First-principles data

VNbF6 (space group I4/mmm, #139) (under biaxial strain of +4.5% in the (001) plane, other dimensions fixed) was studied in HSE06, where its magnetic moment equals 0.00 μB/atom. As measured, unstrained ZrS3 (monoclinic ZrS3 type, P21/m) has a highest zone-centre phonon of 527 cm⁻¹ (Raman spectroscopy). Within rev-vdW-DF2, ZrS3 (space group P21/m, #11) (uniaxially strained by +2.25% along [100]) (remark: without LO-TO splitting) is found to have a highest zone-center phonon of 506 cm-1. ScLaAs (space group P4/nmm, #129) was studied in PBEsol, where its elastic constant C33 equals 123.3 GPa, its elastic constant C44 equals 20.62 GPa, its Drude plasma energy (mean over directions) equals 3.038 eV, its Drude plasma energy (in the basal plane) equals 3.339 eV, its Drude plasma energy (along c) equals 2.323 eV and its resistivity times mean free path, ρλ (mean over directions) equals 15.73 10⁻¹⁶ Ω m². Within r2SCAN+D3(BJ), K2RbFrOI2 (space group I4mm, #107) is found to have a formation energy of -1.63 eV/atom. Within SevenNet-l3i5 (machine-learned potential), CuCo3NbTa (space group R3m, #160) is found to have a lowest optical phonon at the zone centre (negative if imaginary) of 49.26 cm⁻¹. InZnRuZr (space group F-43m, #216) was studied in PBEsol, where its volume equals 16.9 Å³/atom. In experiments on Pt3V (Pm-3m), the volume is 14.49 Å³/atom (diffraction). Within BEEF-vdW, Cu3Au-type Pt3V is found to have a volume of 15.2 Å³/atom. Al2MgTe4 (space group P4/nbm, #125) was studied in MACE-MPA-0 (machine-learned potential), where its volume equals 30.1 Å³/atom. Within PET-OMAD-S (machine-learned potential), Pd2SrSb (space group R-3m, #166) is found to have a formation energy of -0.77 eV/atom. GaInCdSe2Te2 (space group C2, #5) (uniaxially strained by +2.4% along [001]) was studied in r2SCAN, where its static dielectric constant equals 10.8. Measurements on unstrained HfO2 (phase not stated) find a thermal conductivity of 1.7 W/(m K). ferroelectric orthorhombic HfO2 (biaxially strained by +1% in the (100) plane) was studied in PET-OMAD-S (machine-learned potential), where its mean lattice thermal conductivity at 300 K equals 9.145 W/(m K) and its mean lattice thermal conductivity at 300 K with a single isotope of each element equals 9.169 W/(m K). Within r2SCAN+rVV10, Ni4CoFeTa2 (space group Cmmm, #65) is found to have a formation energy of -0.20 eV/atom. Within r2SCAN, rutile MoO2 is found to have a lowest optical phonon at the zone centre (negative if imaginary) of 160.1 cm⁻¹. WO3 (space group P4/nmm) (+1.5% shear strain between [001] and [110]) was studied in PET-OMat-S (machine-learned potential) (remark: without LO-TO splitting), where its highest zone-center phonon equals 984 cm-1. NbHfCS (space group P-6m2, #187) was studied in HSE06, where its density of states within about 0.2 eV of the Fermi level equals 0.283 states/eV per atom. Within HISS, MoSi2-type Au2Al is found to have a lowest optical phonon at the zone centre (negative if imaginary) of 90.54 cm⁻¹.